{"compound": "TiMoN2", "space_group": "#194", "method": "DFT (r2SCAN)", "ρ [g/cc]": 7.27, "cohesive energy per atom [eV atom⁻¹]": 6.09, "density of states at the Fermi level [per eV per atom]": 0.434}
{"compound": "SrCuH", "space_group": "#63", "method": "DFT (r2SCAN)", "net magnetic moment μ [μB/atom]": 0.00}
{"compound": "NaCdTa2S4", "space_group": "R-3m", "method": "DFT (r2SCAN)", "ρ [g/cc]": 6.78, "cohesive energy per atom [eV atom⁻¹]": 4.89, "density of states at the Fermi level [per eV per atom]": 0.28}
{"compound": "MoReB", "space_group": "#69", "method": "DFT (r2SCAN)", "ρ [g/cc]": 13.78, "cohesive energy per atom [eV atom⁻¹]": 6.76, "density of states at the Fermi level [per eV per atom]": 0.56}
{"compound": "CsMo2SbO8", "space_group": "#49", "method": "DFT (r2SCAN)", "net magnetic moment μ [μB/atom]": 0.00}
{"compound": "chromium(II) selenide", "space_group": "#131", "method": "r²SCAN+rVV10, averaged at 300 K", "average effective mass of holes [mₑ]": 0.97}
{"compound": "Ge2ON2", "space_group": "#60", "method": "DFT (r2SCAN)", "E_f [eV atom⁻¹]": -0.64}
{"compound": "CsTl3I4", "space_group": "R-3m", "method": "Pollmann-Büttner model on r²SCAN, with the ions' screening", "phonon-screened direct-exciton binding energy Eb [eV]": 0.1344, "direct-exciton radius r_exc including lattice polarization [Å]": 8.1}
{"compound": "ScAu", "space_group": "Pm-3m", "method": "r²SCAN, for the best-conducting or the mean polarisation", "remark": "above a zero of ε1 at 2.22 eV that is too damped to count", "lowest plasmon energy for the most conductive or the average polarisation [eV]": 11.99}
{"compound": "NaAlSi", "space_group": "#129", "method": "DFT (r2SCAN)", "bulk resistivity at room temperature [μΩ cm]": 138.9, "observed": "resistivity 19700 μΩ cm (tetragonal anti-PbFCl type, along c, 300 K, electrical transport)"}
{"compound": "thallium fluoride", "space_group": "#63", "method": "r²SCAN+rVV10", "E_f [eV atom⁻¹]": -1.87, "observed": "TlF (Pbcm): formation enthalpy -324.7 kJ/mol (298 K)"}
{"compound": "BaGe2B2O8", "space_group": "#165", "system": "temperature: 300", "method": "Boltzmann equation in r²SCAN", "mean phonon Γ/ω at 300 K (r2SCAN BTE) [%]": 10.3}
{"compound": "CsBiF4", "space_group": "#4", "method": "HSE06+D3", "average volume per atom [Å3/atom]": 20.1}
{"compound": "TiReTc", "space_group": "Cmcm", "method": "DFT-PBEsol", "average volume per atom [Å3/atom]": 14.5}
{"compound": "LiY3Ir2I2", "space_group": "#166", "method": "r²SCAN+rVV10", "calculated smallest valence-to-conduction band separation at the same k-point [eV]": 0.24}
{"compound": "CaSnSiS4", "space_group": "#62", "system": "gap: HSE06, wavelength: 589, thickness: 500", "method": "r²SCAN with independent particles and HSE06's gap, where absorption reaches 1 per μm", "remark": "by direct transitions alone, 0.19 eV above the indirect gap", "photon energy at α = 1 × 10⁴ cm⁻¹ [eV]": 3.41}